Q: What does PBEsol give for MoCu in P4/mmm?
A: The average volume per atom is 13.3 Å3/atom.

Q: What does LDA give for monoclinic Sc₃CoBC₃ in Cm (uniaxial strain ε = +1.5% along [100])?
A: The average volume per atom is 11.0 Å3/atom.

Q: What does PBE give for trigonal Pb₃ZrTi₂Se₉ in P3̄m1?
A: The average volume per atom is 27.6 Å3/atom.

Task: estimate the SevenNet-l3i5 (machine-learned potential) result for SeMoO6 in P4/mmm (at 7.5 GPa).
Answer: average volume per atom 12.8 Å3/atom

Q: What does PBE give for hexagonal HfTiN₂ in P6̄m2?
A: The average volume per atom is 10.7 Å3/atom.

Task: estimate the PBE result for Rb4NiBi2 in C2221.
Answer: average volume per atom 44.7 Å3/atom

Q: What does PBEsol give for MgCoO2 in Pmn21?
A: The average volume per atom is 11.6 Å3/atom.

Q: What does PET-OMAD-S (machine-learned potential) give for hexagonal MgZnO₂ in P6̄m2 (uniaxial strain ε = +0.8% along [0001])?
A: The average volume per atom is 11.2 Å3/atom.

Q: What does rev-vdW-DF2 give for monoclinic WSTe in Pm?
A: The average volume per atom is 21.9 Å3/atom.

Q: What does LDA give for hexagonal BP (boron monophosphide) in P6̄m2 (biaxial ε∥ = -1%, (0001) plane)?
A: The average volume per atom is 15.2 Å3/atom.
Measurements on unstrained BP (F-43m) find a volume of 11.77 Å³/atom (diffraction).

Task: estimate the PBEsol result for rhombohedral SbGa₃P₄ in R3m.
Answer: average volume per atom 22.2 Å3/atom

Task: estimate the PET-OMAD-S (machine-learned potential) result for InB5AsSb5 in Cm.
Answer: average volume per atom 19.2 Å3/atom

Q: What does PET-OMat-S (machine-learned potential) give for orthorhombic Mn₂CoNi in Pmmm?
A: The average volume per atom is 10.6 Å3/atom.

Q: What does PBE+D3(BJ) give for hexagonal W₃MoS₈ in P6̄m2 (at 8 gigapascals)?
A: The average volume per atom is 15.8 Å3/atom.

Task: estimate the MACE-MPA-0 (machine-learned potential) result for orthorhombic PdAuSn₈ in C222.
Answer: average volume per atom 25.4 Å3/atom

Q: What does EAM (force field) give for tetragonal FePtNi₆ in P4/mmm (biaxial ε∥ = +1%, (110) plane)?
A: The average volume per atom is 11.3 Å3/atom.

Task: estimate the PET-OMat-S (machine-learned potential) result for monoclinic PtCu in C2.
Answer: average volume per atom 13.9 Å3/atom

Q: What does PET-OMat-S (machine-learned potential) give for rutile hafnium dioxide (at 9 gigapascals)?
A: The average volume per atom is 12.2 Å3/atom.
In experiments on HfO2 (P21/c) at ambient pressure, the volume is 11.53 Å³/atom (diffraction).

Task: estimate the r2SCAN+rVV10 result for wurtzite indium(III) antimonide.
Answer: average volume per atom 34.8 Å3/atom
In the lab, InSb (F-43m) shows a volume of 33.85 Å³/atom (diffraction).

Task: estimate the PET-OMat-S (machine-learned potential) result for tetragonal Ag₂PdSn in P4/nmm.
Answer: average volume per atom 18.4 Å3/atom

Task: estimate the PBEsol result for high quartz (silicon dioxide) (uniaxial strain ε = +0.75% along [11̄00]).
Answer: average volume per atom 13.9 Å3/atom
In experiments on unstrained SiO2 (P6222), the volume is 13.23 Å³/atom (diffraction).

Q: What does PBEsol give for brookite titania?
A: The average volume per atom is 10.7 Å3/atom.
Experimentally, TiO2 (Pbca) has a volume of 10.72 Å³/atom (diffraction).

Task: estimate the PBE result for tetragonal Nb₄N₅ in I4/m (biaxial ε∥ = -1.5%, (100) plane).
Answer: average volume per atom 11.1 Å3/atom
Experiment gives unstrained Nb4N5 (I4/m) a volume of 11.28 Å³/atom (diffraction).

Task: estimate the PET-OMAD-S (machine-learned potential) result for R8 elemental silicon in R3̄ (uniaxial strain ε = +1% along [0001]).
Answer: average volume per atom 17.7 Å3/atom
When unstrained Si (Fd-3m) is measured, the volume is 20.02 Å³/atom (298 K, diffraction).

Task: estimate the MACE-MPA-0+D3(BJ) (machine-learned potential) result for trigonal In₃GaTeSe₃ in P3m1.
Answer: average volume per atom 30.0 Å3/atom

Q: What does PBEsol give for monoclinic SnGe₃ in C2/m?
A: The average volume per atom is 25.7 Å3/atom.

Q: What does r2SCAN give for SiGe in Pmna (-3% biaxial strain in the (001) plane)?
A: The average volume per atom is 20.5 Å3/atom.

Q: What does MS2 give for tetragonal Cd₃Hg₂Se₅ in I4̄m2?
A: The average volume per atom is 28.9 Å3/atom.

Q: What does optB88-vdW give for Ge2SSe in R-3m?
A: The average volume per atom is 21.8 Å3/atom.

Task: estimate the PBEsol result for BaPbTi2O6 in Pmm2 (-2% uniaxial strain along [001]).
Answer: average volume per atom 12.5 Å3/atom

Q: What does PBE+D3(BJ) give for tetragonal In₂PAs in P4̄m2 (biaxial ε∥ = +1%, (001) plane)?
A: The average volume per atom is 27.2 Å3/atom.

Task: estimate the r2SCAN+D3(BJ) result for beta′-AgZn in Pm3̄m.
Answer: average volume per atom 15.2 Å3/atom
Measurements on AgZn (Pm-3m) find a volume of 15.72 Å³/atom (diffraction).